First-principles data

[DFT-PBEsol] FeSi-type RuSi [P213], +1% uniaxial strain along [110]: volume per atom = 13 Å^3/atom
[DFT (r2SCAN)] Ba2PdCuAl6 [R-3m]: volume per atom = 23 Å^3/atom
[DFT (r2SCAN)] Al5Sn [Cmmm]: volume per atom = 18 Å^3/atom
[DFT-PBEsol] AlP3 [R-3m]: volume per atom = 17 Å^3/atom
[DFT (LDA)] fluorite-type magnesium fluoride [Fm-3m]: volume per atom = 10 Å^3/atom [lab value: MgF2 (P42/mnm): volume = 10.73 Å³/atom (diffraction)]
[PET-OMat-S (machine-learned potential)] V8Au [I4/mmm]: volume per atom = 14 Å^3/atom
[PBEsol+D3(BJ)] SiSn [Cm]: volume per atom = 26 Å^3/atom
[DFT (r2SCAN)] barium trisulfide (BaS3) [Aea2]: volume per atom = 29 Å^3/atom [lab value: BaS3 (P21212): volume = 24.16 Å³/atom (diffraction)]
[DFT-PBEsol] NaCaBi [F-43m]: volume per atom = 34 Å^3/atom
[DFT-PBEsol] CaOs2As2 [I4/mmm]: volume per atom = 18 Å^3/atom
[r2SCAN-L] La3ScS4 [Pm-3m]: volume per atom = 24 Å^3/atom
[DFT (r2SCAN)] BeZn5S6 [P3m1]: volume per atom = 19 Å^3/atom
[r2SCAN+rVV10] KHI2 [C2/c]: volume per atom = 37 Å^3/atom
[DFT-PBEsol] Ta3Mo [Fm-3m]: volume per atom = 17 Å^3/atom
[DFT-PBEsol] manganese metal (Mn) [R-3m], under 10 GPa: volume per atom = 10 Å^3/atom [lab value: Mn (I-43m) at ambient pressure: volume = 12.21 Å³/atom (298 K, diffraction)]
[hybrid DFT (HSE06)] Sc6SiGeC2 [Fm-3m]: volume per atom = 17 Å^3/atom